Simulation summary

crystal & space group & system & expt. & theory & calculated band gap [eV] \\
\hline
In2ZrCl6 & P-31m & at 4.5 GPa & - & SCAN0 & 2.83 \\
Ti2P2O9 & P21/c & - & - & PBEsol & 3.12 \\
C12O12Ru4S4 & I-43m & at 1.5 GPa & - & DD-r²SCANH & 4.53 \\
Mo3NbSe8 & P-6m2 & - & - & r²SCAN+D3(BJ) & 0.00 \\
palmierite-type Sr3V2O8 & - & (10-10)-plane biaxial strain: -1% & unstrained Sr3V2O8 (R-3m): band gap = 3.45 eV (powder, 295 K, UV-visible diffuse reflectance) & HSE06 & 5.37 \\
C4H5BrN2O & P-1 & - & - & HSE06+D3(BJ) & 5.20 \\
ZnCdHg3S2Te3 & Pm & -0.5% biaxial strain in the (001) plane & - & HSE06 & 0.00 \\
Co2MnGa & Pm-3m & - & Co2MnGa (Fm-3m): band gap = 0 eV (a metal, no gap) & PBEsol+DMFT & 0.00 \\